How well do first-principles methods describe NaSrAlF6 (Pna21)?

Volume. Calculations give 12.54 Å³/atom with r²SCAN. Experiment gives 12.72 Å³/atom (diffraction).